First-principles data

* hexagonal SSeSn (P6_3mc): r²SCAN+rVV10 atomic volume 25 Å3/atom
* tetragonal GaIn3 (P4/mmm): r2SCAN meta-GGA atomic volume 24 Å3/atom
* orthorhombic Cl4K2NaRb (Cmcm): r²SCAN+rVV10 atomic volume 31 Å3/atom
* monoclinic F6K2NaPb (P2_1/c): r2SCAN meta-GGA atomic volume 17 Å3/atom
* monoclinic C3Sc6Se2 (C2/m): r2SCAN meta-GGA atomic volume 17 Å3/atom
* monoclinic La4O11Rh4 (Pm): r2SCAN meta-GGA atomic volume 13 Å3/atom
* orthorhombic InMg6Sn5 (Immm): r2SCAN meta-GGA atomic volume 23 Å3/atom
* monoclinic Na2Fe(SO4)2·2H2O (P2_1/c): r²SCAN+U atomic volume 10 Å3/atom
* tetragonal Al2Nb2Ti (P4/mbm): r2SCAN meta-GGA atomic volume 17 Å3/atom
* monoclinic KNaO2Tl2 (Cm): r2SCAN meta-GGA atomic volume 22 Å3/atom
* Ti8Si (I4/mmm): r2SCAN meta-GGA atomic volume 16 Å3/atom
* tetragonal CaSr3 (I4/mmm): r2SCAN meta-GGA atomic volume 53 Å3/atom
* Li2AuGe (F-43m): r2SCAN meta-GGA atomic volume 15 Å3/atom; vs expt.: volume = 14.68 Å³/atom (diffraction)
* rhombohedral Cl2CsNaO8 (R-3m): r2SCAN meta-GGA atomic volume 16 Å3/atom
* monoclinic Co3CuLiO8 (C2/m): r²SCAN+U atomic volume 10 Å3/atom
* orthorhombic NiRu2Sc6 (Fmmm): r2SCAN meta-GGA atomic volume 20 Å3/atom
* monoclinic C13H13NO4 (C2): r²SCAN+rVV10 atomic volume 10 Å3/atom
* trigonal CaF6SnV (P-31c): r²SCAN+U atomic volume 16 Å3/atom
* C8H7N3O3S (P-1): r²SCAN+rVV10 atomic volume 10 Å3/atom; vs expt.: volume = 11.04 Å³/atom (293 K, diffraction)
* monoclinic BKS3 (P2_1/c): r2SCAN meta-GGA atomic volume 23 Å3/atom
* rhombohedral Ga2Mg3S6 (R3): r2SCAN meta-GGA atomic volume 23 Å3/atom
* monoclinic CoLa2Si2 (C2/m): r2SCAN meta-GGA atomic volume 22 Å3/atom
* orthorhombic Al6Cu3Rh (Pnnm): r2SCAN meta-GGA atomic volume 15 Å3/atom
* Ni3Cu3Al2 (Pmmm): r2SCAN meta-GGA atomic volume 11 Å3/atom
* Li4CuAuSb2 (P-4m2): r2SCAN meta-GGA atomic volume 17 Å3/atom
* trigonal Br6IrMn (P-31m): r²SCAN+U+rVV10 atomic volume 28 Å3/atom
* monoclinic Br6In3Rb (P2_1/c): r²SCAN+rVV10 atomic volume 34 Å3/atom
* orthorhombic IrSbTe (Pca2_1): r2SCAN meta-GGA atomic volume 22 Å3/atom
* SrCaCu2Si2 (P-3m1): r2SCAN meta-GGA atomic volume 21 Å3/atom
* monoclinic As6FeNi (C2/m): r2SCAN meta-GGA atomic volume 18 Å3/atom
* monoclinic In4S7Sn (Pc): r²SCAN+rVV10 atomic volume 28 Å3/atom
* orthorhombic Au2CoIrLa5 (Cmc2_1): r2SCAN meta-GGA atomic volume 28 Å3/atom